Simulation summary

- Si10VW4 (#139): PET-OMAD-S (machine-learned potential) energy of formation -0.46 eV/atom
- 1T-HfSe2, +1.6% uniaxial strain along [11-20]: LDA volume 23.5 Å³/atom
- PbZnSeTe (R3m): LDA volume 31.8 Å³/atom
- Mg2GeSnO6 (Cc), +1.5% biaxial strain in the (100) plane, other dimensions held: r²SCAN+D3(BJ) mean electron mass 0.39 m_e
- CdP2Sn2 (#99), at 10 GPa: PET-OMat-S (machine-learned potential) volume 24.1 Å³/atom
- B2 CoGa: r²SCAN density of states within about 0.2 eV of the Fermi level 0.518 states/eV per atom, mean Fermi velocity 2.615 10⁵ m/s
- KLuS2 (#166), at 0.5 GPa: GGA-PBE volume 24.9 Å³/atom; vs measured: KLuS2 (R-3m) at ambient pressure: volume = 24.61 Å³/atom (301 K, diffraction)
- CoPd (#12): MACE-MPA-0 (machine-learned potential) volume 13.4 Å³/atom
- BaFe2P2 (I4/mmm), -3% biaxial strain in the (100) plane, other dimensions held: GGA-PBEsol density of states within about 0.2 eV of the Fermi level 0.493 states/eV per atom, energy relative to the unstrained cell 24.02 meV/atom, mean in-plane stress, positive in tension -7.721 GPa
- CsCu3S2 (#164), -3% uniaxial strain along [1-100]: HSE06 calculated band gap 2.49 eV
- wurtzite InSb, +0.75% shear strain between [1-100] and [11-20]: PET-OMAD-S+D3(BJ) (machine-learned potential) energy relative to the unstrained cell 0.062 meV/atom, shear stress 0.104 GPa
- AsBiRb6 (#123): PET-OMat-S (machine-learned potential) volume 44.0 Å³/atom